monoclinic Ge$_{4}$SeS$_{3}$ (Pm) (Pm site ordering, fraction of unlike pairs = 50%) was studied in rev-vdW-DF2, where its volume equals 24 Å³/atom.
Within PET-MAD-S 1.6 (machine-learned potential), CdLi5 (P-62m) is found to have a volume of 19 Å³/atom.
Within PBEsol, monoclinic Mg$_{2}$Ta$_{3}$O$_{8}$ (C2/m) (remark: doubtful: the cell isn't fully relaxed) is found to have a volume of 12 Å³/atom.
Within vdW-DF2, hcp tungsten is found to have a volume of 18 Å³/atom. In the lab, W (Im-3m) shows a volume of 15.85 Å³/atom (diffraction).
Fe2PtAu3Ir2 (Pmmm) was studied in PBEsol, where its volume equals 15 Å³/atom.
Within r²SCAN, orthorhombic Ta$_{11}$Mo (Immm) is found to have a volume of 18 Å³/atom.
trigonal Hf$_{3}$Ti$_{2}$Se$_{9}$Te (P3m1) (uniaxial strain ∥ [11$\bar{2}$0]: -1.5%) was studied in rev-vdW-DF2, where its volume equals 24 Å³/atom.
Within r²SCAN, trigonal MgZn$_{5}$SeTe$_{5}$ (P3m1) is found to have a volume of 28 Å³/atom.
Within r2SCAN+rVV10, monoclinic C$_{5}$FeO$_{5}$ (C2/c) (-1.2% (100) biaxial strain) is found to have a volume of 14 Å³/atom. Experimentally, unstrained C5FeO5 (C2/c) has a volume of 16.01 Å³/atom (diffraction).
Within EAM (force field), monoclinic FeCo$_{3}$Au$_{3}$ (Cm) is found to have a volume of 14 Å³/atom.
Within non-SCC DFTB (tight binding), keatite (silica) (uniaxial strain ∥ [001]: +1.5%) is found to have a volume of 14 Å³/atom. Measurements on unstrained SiO2 (P41212) find a volume of 13.34 Å³/atom (diffraction).
Within PET-OMat-S (machine-learned potential), orthorhombic Ca$_{2}$Pt$_{2}$Al (Immm) (uniaxial strain ∥ [001]: -0.75%) is found to have a volume of 22 Å³/atom.